DFT results

orthorhombic Li4AlTaO6 (space group Amm2), (010) slab, 15.5 Å thick film; HSE06@PBE; E_vac − E_CBM: 1.2 eV
tetragonal SrTiO3 (space group I4/mcm), (100) slab, 5.5 Å thick film; GGA-PBE; calculated minimum direct energy gap: 3.182 eV [measured: bulk SrTiO3 (I4/mcm): band gap = 3.2 eV (single crystal, 4.2 K, spectroscopic ellipsometry)]
Ge2N2O (space group Cc), (010) surface, 10.8 Å film; SevenNet-0 (machine-learned potential); surface energy: 1.3 J m⁻²
trigonal SbI3, freestanding sheet, 3 ML; PBE+D3(BJ); hole effective mass m_h* harmonically averaged over directions: 5.095 m_0
ZnGaAlO4 (space group Imma), neutral Zn-on-Al antisite, 28-atom cell; DFT-LDA (remark: doubtful: the moment doesn't fit the electron count, so bands are partly filled on this k-mesh); total spin moment m_s of the cell: 0.737 Bohr magnetons; maximum site-projected spin moment: 0.104 Bohr magnetons
tetragonal SrCdSbF (space group P4/nmm), (100) slab, 8.9 Å thick film; GGA-PBEsol; surface energy: 0.6 J m⁻²
rutile-type RhO2, (110) slab, 9.5 Å thick film; optB88-vdW; work function φ: 6.8 eV
In2Ga2P3As (space group Pmm2), neutral In vacancy (next to 2 As and 2 P), 32-atom cell, from the pure elements; DFT-LDA (remark: doubtful: it includes the strain energy of another functional's geometry); E_f: 3.6 eV
monoclinic TiVTe4 (space group P2/m), freestanding sheet, 1-layer; LDA (VWN); electronic density of states near the Fermi level (within about 0.2 eV): 0.696 states/eV per atom; DOS spin polarization near E_F: 26.49 %; maximum site-projected spin moment: 0.917 Bohr magnetons
tetragonal CrFeNiCu (space group P4mm), (110) slab, 5.2 Å thick film; GGA-PBEsol (remark: doubtful); work function φ: 4.6 eV
monoclinic SnSSe (space group C2/m), freestanding sheet, 1-layer; rev-vdW-DF2; E_vac − E_CBM: 5.4 eV
monoclinic ordered Ge1.5Si1.5N4 (space group Pm); DFT-LDA; volume: 11 Å³ per atom
rhombohedral ordered Mg0.5Zn0.5Se (space group R3m), (11-20) slab, 8.2 Å thick film; RPBE; E_vac − E_CBM: 3.5 eV
CsCl, slab cut parallel to the (001) plane, thickness ≈ 11 Å, Ag substituted for the outermost Cs; GGA-PBEsol; calculated minimum direct energy gap: 1.341 eV
Ru, (10-10) film, about 9 Å thick; GGA-PBEsol; electronic density of states near the Fermi level (within about 0.2 eV): 1.304 states/eV per atom
TiGeSi (space group Fdd2), (010) surface, 4.3 Å film; GGA-PBE; work function φ: 3.9 eV
rhombohedral ordered SnS1.5Te0.25Se0.25 (space group R3m); GGA-PBEsol; G_H: 23.04 GPa; Hill Young's modulus E_H: 57.64 GPa; highest Gamma-point phonon wavenumber of the calculated cell: 299.0 cm⁻¹; mixing energy relative to Sn2S3Se and Sn2S3Te in the R-3m structure: 3.326 meV/atom; ν (Hill average): 0.251; polycrystalline P-wave velocity: 3.766 km s⁻¹
orthorhombic InGaAl10As12 (space group Amm2); SevenNet-l3i5 (machine-learned potential); heat of formation: -0.5 eV atom⁻¹
orthorhombic CsCNS (space group Pnma), (100) slab, 11.9 Å thick film; GGA-PBE; calculated minimum direct energy gap: 4.020 eV
triclinic SnSi11 (space group P1); GGA-PBEsol; calculated band gap: 0.2 eV
Si4SnGe3 (space group Pm-3m); PET-OMAD-S (machine-learned potential); G_H: 34.99 GPa; Hill Young's modulus E_H: 92.09 GPa; ν (Hill average): 0.316; polycrystalline P-wave velocity: 5.082 km s⁻¹; transverse acoustic velocity v_T in polycrystalline form: 2.637 km s⁻¹; Debye temperature from elastic wave velocities: 332.1 K
monoclinic InGaO3 (space group C2/m); DFT-LDA (remark: doubtful: it includes the strain energy of another functional's geometry); heat of formation: -2.0 eV atom⁻¹
cubic CsSrCl3; r²SCAN (remark: doubtful); hole effective mass m_h* harmonically averaged over directions: 2.160 m_0
In4AlAsP3Sb (space group P1); GGA-PBEsol; mean nearest-neighbour (NN) distance of arsenic for a coordination number of 4: 2.594 Å